First-principles data

| Crystal | Symmetry | System | measured | Functional | Remark | Result |
|---|---|---|---|---|---|---|
| Tl3(CO3)F | P63/m | - | - | r²SCAN+rVV10 | - | depth of the in-gap state of the self-trapped hole 2.05 eV; energy gain upon hole self-trapping 0.79 eV |
| ScZr2Sb | P42/mmc | (102) surface | - | r²SCAN | - | E_surf 1.28 J m-2 |
| SrLa8Ir4 | I4/m | - | - | r²SCAN | - | theoretical band-gap energy 0.00 eV |
| Ag3InGa2Se6 | I-4 | (100) surface | - | r²SCAN+rVV10 | perhaps lowered by a distortion | E_surf 0.74 J m-2 |
| Rb3Au7(110) slab | Cmmm | slab: large | - | RPBE | relaxed again to a volume 9% larger than its try's | ΔE_H (RPBE) -0.33 eV; energy of adsorption of OOH (GGA-RPBE) 3.064 eV; ΔE(*H) − ΔE(*OOH) (GGA-RPBE) -3.39 eV |
| LaPt2Al2 | I4/mmm | (001) surface, slab: large | - | the study of adsorption in BEEF-vdW (on RPBE's structures) | - | Bayesian error estimate for the CO adsorption energy (BEEF-vdW) 0.14 eV |
| Mg2CdS3 | Cmc21 | neutral S vacancy, S-rich | - | r²SCAN | - | defect formation energy 3.57 eV |
| Ag2SiS3(001) slab | P21/c | - | - | r²SCAN+rVV10 | - | E_surf 0.36 J m-2 |
| La2GdO3 | P-3m1 | - | - | r²SCAN | - | equilibrium crystal shape (ECS) elongation 1; equilibrium morphology flatness 1.02; Wulff-averaged surface energy 0.954 J m-2; ΔEf (5 nm particle) -2.920 eV/atom; sphericity of the Wulff shape 0.93 |
| ScHf3S6 | C2/m | - | - | r²SCAN+rVV10 | - | volume 19.9 A^3/atom |
| Gd2Ni2Sn | Immm | - | - | r²SCAN+rVV10 | - | incompressibility 95 GPa |
| ZrGe2O6(10-12) slab | P-31m | - | - | r²SCAN | - | E_surf 1.38 J m-2 |
| La2O2(CO3) (lanthanum dioxide carbonate) | Ama2 | ion: Cu, by: interstitial, directions: 1 | - | a search for hops corrected in HSE06 (with a learned potential, which alone relaxed some or all structures) | here with no correction for the supercell's size | HSE06 migration barrier of interstitial Cu along the lowest-energy path 1.495 eV |
| AgIrF6 | R-3 | - | - | r²SCAN | - | modulus of rigidity 8 GPa; Young's modulus E 21 GPa |
| Y3Pt5 | P-62m | - | - | r²SCAN | - | net spin moment 0.00 Bohr magnetons per atom |
| Mg4ZnSe5 | Cmc21 | - | - | DD-r²SCANH with spin-orbit coupling | - | theoretical band-gap energy 4.13 eV |
| Ca2CoNbO6 | P21/c | - | - | r²SCAN+U | - | net spin moment 0.00 Bohr magnetons per atom |
| CaMo2O4(100) slab | Fd-3m | - | - | r²SCAN+U | - | E_surf 1.29 J m-2 |
| CuV5O12 | C2 | - | - | r²SCAN | - | equilibrium crystal shape (ECS) elongation 1.765; equilibrium morphology flatness 1.01; fraction of the Wulff shape covered by the predominant {hkl} family 62 %; Wulff-averaged surface energy 0.55 J m-2; ΔEf (5 nm particle) -2.303 eV/atom; sphericity of the Wulff shape 0.86 |
| NaCaRh4Ge4 | P4/mmm | - | - | r²SCAN | - | net spin moment 0.00 Bohr magnetons per atom |
| Sr3SiO5 (strontium oxyorthosilicate) | I4/mcm | - | - | r²SCAN, averaged at 300 K, over all directions | - | average hole effective mass 1.89 m_e |
| Na3SmCl6 | R3 | Va_Sm^0 defect, Sm-rich | - | r²SCAN+rVV10 | - | defect formation energy 12.49 eV |
| Cd2Sn2SbAs3 | C2 | H_i defect | - | the study of a defect (r²SCAN+rVV10, against HSE06's band edges) | - | formation energy of the defect with the Fermi level at mid-gap, under growth conditions that favour it 1.13 eV |
| Nb2ReB2(221) slab | P4/mbm | - | - | r²SCAN | - | E_surf 3.40 J m-2 |
| Heusler Fe2VSi | - | - | - | r²SCAN | - | largest atom-resolved magnetic moment 1.45 μ_B; spontaneous magnetization 0.00 T; spin polarization ratio at the Fermi energy (absolute value) 0.00 % |
| Cu2Sb-type MnAlGe | P4/nmm | - | volume 15.15 Å³/atom (diffraction) | r²SCAN | - | volume 14.8 A^3/atom |
| GdO(NO3) (gadolinium oxynitrate) | Cmme | - | - | r²SCAN+rVV10 | - | net spin moment 0.00 Bohr magnetons per atom |
| scheelite-type yttrium vanadate | - | Va_O^0 defect, O-rich | - | r²SCAN | - | defect formation energy 4.85 eV |
| Bi25O38 | P1 | - | - | r²SCAN | - | incompressibility 41 GPa |
| Ca2CoRu3B4 | P-4m2 | - | - | r²SCAN | - | D_calc 5.44 g/cm³; ΔE vs. competing phases 27 meV per atom; atomization energy per atom 5.63 eV/atom; electronic density of states at the Fermi level N(EF) 0.34 per eV per atom |
| Cu4Al7SbO16 | P2/m | - | - | PBE0 | - | E_f -2.24 eV/atom |
| Sr16RuV7O32 | C2/m | - | - | r²SCAN+U | - | largest atom-resolved magnetic moment 1.09 μ_B; spontaneous magnetization 0.00 T; energy of the lowest non-ferromagnetic order relative to the ferromagnetic state -5 meV per magnetic atom |